Within DFT-HSE06, Zn3InGaO6 (R3m) is found to have a calculated band gap of 2.8 eV. Measurements on Zn3InGaO6 (amorphous) find an optical gap of 2.95 eV (298 K, nominal target composition, film Zn content differs, Tauc plot).
triclinic cupric selenite (P$\bar{1}$) (at 6 GPa) was studied in r2SCAN+D3(BJ) (remark: not the ground state), where its longest distance from O to its first shell of neighbours equals 2.003 Å and its change in volume equals -15.01 %.
Within TPSSh, VTlF3 (Pm-3m) is found to have a volume of 15 Å³ per atom.
Within DFT-HSE06, TaPdCu (P-6m2) is found to have an elastic Debye temperature of 299.9 K.
Within PET-OMAD-S (machine-learned potential), MgGaP (P4/nmm) is found to have a highest zone-centre vibration of the computed cell of 355.2 cm⁻¹.
Zn2WO4 (C2/c) was studied in DFT (LDA), where its volume equals 13 Å³ per atom.
Within DFT (LDA), Ag2CdGeSe2Te2 (C2) (remark: without LO-TO splitting) is found to have a highest zone-center phonon of 252 cm⁻¹.
Within WC, Ca3MgAsSe2Cl (Immm) (remark: doubtful: it includes the strain energy of another functional's geometry) is found to have an energy of mixing from Ca4AsSe2Cl and Mg4AsSe2Cl in the I4/mmm structure of 27.68 meV/atom.
Within DFT-HSE06, orthorhombic NbTa$_{2}$Ru$_{3}$ (Cmmm) is found to have a calculated band gap of 0.0 eV.
hexagonal TiMo$_{2}$AlC$_{2}$ (P6$_{3}$/mmc) was studied in DFT-HSE06 (remark: doubtful: it includes the strain energy of another functional's geometry), where its formation energy equals -0.5 eV per atom.
monoclinic Sr$_{2}$Ca$_{2}$Mg$_{2}$P$_{2}$BiSb (Cm) was studied in AM05 (remark: doubtful: it includes the strain energy of another functional's geometry), where its formation energy equals -0.9 eV per atom.
orthorhombic KTlS$_{3}$ (Cmc2$_{1}$) was studied in evGW@r2SCAN, where its calculated band gap equals 2.4 eV.
tetragonal Mo$_{2}$CuAl (P4/mmm) was studied in DFT-r2SCAN, where its calculated band gap equals 0.0 eV.
half-Heusler HfPtPb (F$\bar{4}$3m) was studied in DFT-r2SCAN, where its hole mass (harmonic mean over directions) equals 0.246 m_e.
orthorhombic ordered In$_{0.2}$Ga$_{0.4}$Al$_{0.4}$As (Imm2) was studied in PET-MAD-S 1.6 (machine-learned potential) (remark: without LO-TO splitting), where its highest zone-center phonon equals 382 cm⁻¹.
Within DFT-r2SCAN, orthorhombic ordered Sr$_{3}$Si$_{0.5}$Ge$_{0.5}$O (Imm2) (at 1.5 GPa) (remark: without LO-TO splitting) is found to have a highest zone-center phonon of 367 cm⁻¹.
rhombohedral ScIn$_{2}$YN$_{4}$ (R3m) was studied in DFT-PBEsol, where its density equals 6.912 g/cm³, its mean distance to the nearest neighbour equals 2.307 Å, its lattice constant a equals 3.309 Å, its lattice constant c equals 31.88 Å and its mean distance from the Y site to its 6 nearest neighbours equals 2.366 Å.
orthorhombic In$_{2}$Ga$_{3}$AlP$_{6}$ (Pmm2) was studied in DFT-PBEsol, where its formation energy equals -0.4 eV per atom.
Within DFT-PBEsol, Sc2MoAl3 (R-3m) is found to have a formation energy of -0.4 eV per atom.
cubic Cd$_{2}$AgSn (F$\bar{4}$3m) was studied in DFT (LDA) (remark: without LO-TO splitting), where its highest zone-center phonon equals 99 cm⁻¹.
Within SCAN+rVV10, Ruddlesden-Popper Sr2TiO4 (I4/mmm) is found to have a calculated band gap of 2.5 eV. When Sr2TiO4 (I4/mmm) is measured, the band gap is 3.5 eV (powder, UV-Vis against BaSO4).
triclinic Li$_{2}$AcAlTeSe$_{2}$S (P1) was studied in MACE-MPA-0 (machine-learned potential), where its formation energy equals -1.4 eV per atom.
Within PET-OMat-S (machine-learned potential), trigonal In$_{2}$Al$_{4}$AsSb$_{5}$ (P3m1) is found to have a lowest optical phonon at the zone centre (negative if imaginary) of 24.91 cm⁻¹.
Within PET-OMat-S (machine-learned potential), tetragonal Fe$_{4}$Al$_{3}$ (I4/mmm) (+1.5% uniaxial strain along [001]) is found to have an energy relative to the unstrained cell of 0.664 meV/atom and a uniaxial stress, positive in tension of 1.098 GPa.
Within DFT-r2SCAN, rhombohedral Sr$_{2}$ScSbO$_{6}$ (R$\bar{3}$) is found to have an electron effective mass of 0.63 electron masses.
Within DFT-r2SCAN, tetragonal ordered TlCd$_{0.5}$Zn$_{0.5}$F$_{3}$ (P4/mmm) (at 6 GPa) is found to have a lowest optical phonon at the zone centre (negative if imaginary) of -30.96 cm⁻¹, a mean electronic relative permittivity of 3.252, a long-wavelength refractive index (mean over directions) of 1.803 and a birefringence (extraordinary less ordinary index) of 0.004.
VWS3Se (P3m1) was studied in rVV10, where its magnetic moment equals 0.1 μB per atom.
Ruddlesden-Popper dibarium stannate was studied in GW (G₀W₀@r2SCAN), where its calculated smallest direct gap equals 5.066 eV.
Zr2MoPd (P4/mmm) (on the lattice of Ta2MoPd) was studied in DFT-PBEsol (remark: doubtful: the differences between the cells may be largely numerical noise or rounding), where its Drude plasma energy (mean over directions) equals 4.165 eV, its Drude plasma energy (in the basal plane) equals 4.103 eV, its Drude plasma energy (along c) equals 4.287 eV, its resistivity times mean free path, ρλ (mean over directions) equals 14.02 10⁻¹⁶ Ω m², its resistivity times mean free path, ρλ (in the basal plane) equals 13.80 10⁻¹⁶ Ω m² and its resistivity times mean free path, ρλ (along c) equals 14.47 10⁻¹⁶ Ω m².
Within DFT-HSE06, tetragonal lithium gallium diselenide (I$\bar{4}$2d) is found to have a lowest optical phonon at the zone centre (negative if imaginary) of 76.56 cm⁻¹.
InGa4P5 (Imm2) (on the lattice of InGa4As5) was studied in HLE16, where its calculated band gap equals 1.0 eV.
cubic TiCo$_{2}$In (Fm$\bar{3}$m) was studied in DFT (LDA), where its volume equals 13 Å³ per atom.